Computed values

Q: What does rVV10 give for AlB5N6 (space group P-62m)?
A: The volume is 9.8 Å³/atom.

Q: What does DFT (LDA) give for rhombohedral chromium tribromide?
A: The volume is 24.0 Å³/atom.
When CrBr3 (R-3) is measured, the volume is 25.74 Å³/atom (diffraction).

Task: estimate the DFT (PBE) result for Ag₄PtIr₃ (space group P6̄m2, No. 187).
Answer: volume 16.1 Å³/atom

Task: estimate the DFT (PBE) result for HgCd₂Zn₃S₆ (space group P1, No. 1).
Answer: volume 23.1 Å³/atom

Task: estimate the non-SCC DFTB (tight binding) result for beta-Si3N4 (space group P63/m).
Answer: volume 10.5 Å³/atom
In experiments on it, the volume is 10.40 Å³/atom (295 K, diffraction).

Q: What does PET-MAD-S 1.6 (machine-learned potential) give for W₂MoC₃ (space group R32, No. 155)?
A: The volume is 10.5 Å³/atom.

Q: What does DFT (PBEsol) give for magnesium metasilicate (space group C2/m, No. 12)?
A: The volume is 9.2 Å³/atom.
Experiment gives MgSiO3 (Pbca) a volume of 10.39 Å³/atom (diffraction).

Q: What does DFT (PBE) give for GaInNAs (space group P3m1, No. 156)?
A: The volume is 19.7 Å³/atom.

Task: estimate the PBE+D3 result for wurtzite indium nitride.
Answer: volume 16.2 Å³/atom
In the lab, InN (P63mc) shows a volume of 15.39 Å³/atom (diffraction).

Q: What does DFT (LDA) give for L12-ordered AgCu₃?
A: The volume is 12.3 Å³/atom.

Q: What does PBE+D3(BJ) give for GaInSTe (space group P6̄m2, No. 187)?
A: The volume is 28.0 Å³/atom.

Task: estimate the DFT (PBEsol) result for PbSnSr₂O₆ (space group Fm3̄m, No. 225).
Answer: volume 14.2 Å³/atom

Task: estimate the MACE-MPA-0 (machine-learned potential) result for Al₅Sb₂P₂As (space group C2, No. 5).
Answer: volume 24.3 Å³/atom

Task: estimate the PBE+D3(BJ) result for HfSn3Se8 (space group P-3m1).
Answer: volume 25.3 Å³/atom

Q: What does PET-OMAD-S (machine-learned potential) give for AgCuBr₂ (space group R3m, No. 160)?
A: The volume is 24.9 Å³/atom.

Q: What does PW91 give for Al₂PSb (space group Pmn2₁, No. 31)?
A: The volume is 25.0 Å³/atom.